formula	space group	system	functional	remark	result	measured
NaMg2B2	P63/mmc	-	r²SCAN	-	enthalpy of formation -0.03 eV per atom	-
Co2SnSe3S	#8	-	a study of an altermagnet's splitting in HSE06 (with r2SCAN's k-mesh correction)	-	HSE06 mean altermagnetic band splitting 0.077 eV	-
Rb3PdH3	P4/mbm	-	r²SCAN	-	total magnetic moment per atom 0.00 Bohr magnetons per atom	-
NiMo2O7	#5	transition: Néel	r2SCAN+U fit to orders	-	paramagnetic Curie temperature θp by total-energy mapping of magnetic orders -7 K; width of the magnon spectrum from mapping the energies of magnetic orders onto a spin model 4 meV; spin-wave velocity vsw from exchange constants fitted to different magnetic orders 2.0 km/s	-
Ba2Mn4As2Se3	#119	-	r2SCAN+rVV10	-	highest magnetic moment on any atom 4.25 μB; Js 0.00 T; magnetic energy difference ΔE = E_other − EFM (lowest-energy other order) -283 meV per magnetic atom	-
CuHgSCl	#51	-	HSE06	-	calculated minimum direct energy gap 2.16 eV	-
TiAuAl	#216	-	r²SCAN	-	enthalpy of formation -0.51 eV per atom	-
Gd2HgSe4	I-42d	transition: Néel	r2SCAN fit to orders	-	paramagnetic Curie temperature θp by total-energy mapping of magnetic orders -6 K; width of the magnon spectrum from mapping the energies of magnetic orders onto a spin model 0.000 meV	-
NaC6	#194	compare: mixture	PBEsol	-	V0 (PBEsol) 10.64 Å3/atom; E_f (PBEsol) 0.014 eV per atom	-
Os2ReS4Cl3	#8	-	PBE	-	total magnetic moment per atom 0.00 Bohr magnetons per atom	-
RhV2O5F	Pmn21	-	r²SCAN	the magnetic order is undecided	highest magnetic moment on any atom 0.81 μB; Js 0.25 T; abs((N_↑ − N_↓)/(N_↑ + N_↓)) at EF 100 %; magnetic energy difference ΔE = E_other − EFM (lowest-energy other order) 3.5 meV per magnetic atom	-
RbAu	#225	-	PBE	-	density 5.18 g/cm3; crystal binding energy relative to isolated atoms 2.17 eV per atom	RbAu (CsCl type, Pm-3m): density 6.78 g/cm³
VO(AsO4)	#85	-	r²SCAN	-	atomic volume 12.3 Å3/atom	VO(AsO4) (P21/c): volume 11.92 Å³/atom (298 K, diffraction)
BeZrN2	#62	-	r²SCAN	-	total magnetic moment per atom 0.00 Bohr magnetons per atom	-
tetragonal NaTaO3	P4/mbm	-	r²SCAN	-	enthalpy of formation -2.89 eV per atom	NaTaO3 (orthorhombic perovskite, Pnma): formation enthalpy -1378 kJ/mol (powder, 298 K, oxide melt solution calorimetry with thermochemical cycle)
Cs3Au3SbAs	#160	-	HSE06	-	calculated bandgap 1.75 eV	-
Cs3GdSe3	P63/m	-	r2SCAN+rVV10	-	density 3.76 g/cm3; decomposition energy (negative if stable) 311 meV/atom; crystal binding energy relative to isolated atoms 3.51 eV per atom	-
K2ZnTe2	#72	-	r2SCAN+rVV10	-	energy released on O2 uptake 4.48 eV per molecule; first-step gravimetric O2 capacity 4.0 %	-
VFe3	#71	-	r²SCAN	-	total magnetic moment per atom 1.39 Bohr magnetons per atom	-
2H-PbI2	#164	-	HSE06 with spin-orbit coupling	-	Eg,dir − Eg (HSE06+SOC) 0.00 eV; Eg(HSE06) − Eg(HSE06+SOC) 0.89 eV	-
MnTiI4	#164	double counting: following, kelvin: 600	PBEsol+DMFT at 600 K	-	share of the density of states projected onto magnetic ions at the poorer edge of that gap 90 %	-
K2B2S3O13	#1	-	r²SCAN	-	enthalpy of formation -1.88 eV per atom	-
Cd3AsAt3	#25	-	r2SCAN+rVV10	-	total magnetic moment per atom 0.00 Bohr magnetons per atom	-
Nb4O3	Pm-3m	-	PBE	-	total magnetic moment per atom 0.00 Bohr magnetons per atom	-
CsCdAlTe3	#1	-	r²SCAN	-	atomic volume 38.2 Å3/atom	-
SbCH2Cl3	#11	-	r2SCAN+D4	-	enthalpy of formation -0.50 eV per atom	-
NaCl-type CaSe	-	-	r2SCAN+rVV10	-	density 3.83 g/cm3; decomposition energy (negative if stable) -394 meV/atom; crystal binding energy relative to isolated atoms 4.79 eV per atom	density 3.8 g/cm³, cohesive energy 185 kcal/mol
RbBiSe2	#166	-	r²SCAN	-	atomic volume 32.3 Å3/atom	-
LiMnO2	#88	-	PBE, unrelaxed	-	PBE average altermagnetic splitting 0.115 eV; maximal altermagnetic spin-splitting energy at the GGA-PBE level 0.33 eV; maximum local magnetic moment (PBE) 3.04 μB	-
SrV2O6	#12	-	r²SCAN	-	atomic volume 15.4 Å3/atom	SrV2O6 (Pnma): volume 12.49 Å³/atom (diffraction)
NaScSe2	#59	-	r²SCAN	-	density 4.08 g/cm3; crystal binding energy relative to isolated atoms 4.34 eV per atom	-
SrCaSi2N4	#82	-	r²SCAN	-	calculated bandgap 4.09 eV	-